Simulation summary

A15 Ta₃Au (Pm3̄n), (001) biaxial strain, ε = +1% by hybrid DFT (HSE06) (remark: without LO-TO splitting) => maximum zone-center phonon frequency (no LO-TO splitting) 248 cm⁻¹
rock-salt GaN (Fm-3m) by DFT (r2SCAN) (remark: without LO-TO splitting) => maximum zone-center phonon frequency (no LO-TO splitting) 264 cm⁻¹; vs observed: GaN (F-43m): highest zone-centre phonon = 552 cm⁻¹
zinc-blende mercury(II) selenide (F4̄3m), (111) biaxial strain, ε = -1% by DFT (PBEsol) (remark: without LO-TO splitting) => maximum zone-center phonon frequency (no LO-TO splitting) 127 cm⁻¹; vs observed: unstrained HgSe (F-43m): highest zone-centre phonon = 133 cm⁻¹ (90 K, Raman scattering)
monoclinic MgHg₂S₃ (Cc), +2.4% strain applied along the [010] axis by DFT (r2SCAN) (remark: without LO-TO splitting) => maximum zone-center phonon frequency (no LO-TO splitting) 342 cm⁻¹